Simulation summary

| Formula | Symmetry | Functional | Calculated band-gap energy [eV] | expt. |
|---|---|---|---|---|
| M'-YTaO4 | P2/c | DFT-r2SCAN | 4.59 | optical gap 5.1 eV (at an unstated temperature, from absorption and luminescence, on a powder) |